Simulation summary

Within PBEsol, Zr12Ir2TeSe3 (P-6, #174) is found to have a V/N of 20 Å³/atom. Within PBEsol, K3RbNa2Ir2Br12 (Cm, #8) is found to have a V/N of 32 Å³/atom. ScCo6Ge6 (P6/mmm) was studied in PBEsol, where its V/N equals 13 Å³/atom. Within r²SCAN, K2LaBiSe4 (P2/m, #10) is found to have a V/N of 32 Å³/atom. Within MACE-MPA-0 (machine-learned potential), Ba6SiGeO2 (I-42m, #121) is found to have a V/N of 31 Å³/atom. Within PBEsol, Hf6CN2 (P-31m, #162) is found to have a V/N of 15 Å³/atom. Within PET-OMat-S (machine-learned potential), Co2PtAl4 (C2/m, #12) is found to have a V/N of 14 Å³/atom. Within r²SCAN, Mg2LaAs2 (P-3m1, #164) is found to have a V/N of 24 Å³/atom. Within r²SCAN, YNbSi (P4/nmm, #129) is found to have a V/N of 21 Å³/atom. Rh3Co5 (P2/m, #10) was studied in PBEsol, where its V/N equals 12 Å³/atom. Ir2Si (Pnma) was studied in SevenNet-l3i5 (machine-learned potential), where its V/N equals 14 Å³/atom. La3GaSi (P21/m) was studied in PBEsol, where its V/N equals 26 Å³/atom. NbMoAs4 (P2/m) was studied in MACE-MPA-0 (machine-learned potential), where its V/N equals 18 Å³/atom. Hg4Pd5 (I4/mmm, #139) was studied in PBEsol, where its V/N equals 17 Å³/atom. In experiments on TaS2 (Fmm2), the volume is 35.06 Å³/atom (diffraction). TaS2 (tantalum disulfide) (Cm, #8) was studied in r²SCAN+D3(BJ), where its V/N equals 19 Å³/atom. La6IrTe2 (P-62m, #189) was studied in optPBE-vdW, where its V/N equals 31 Å³/atom.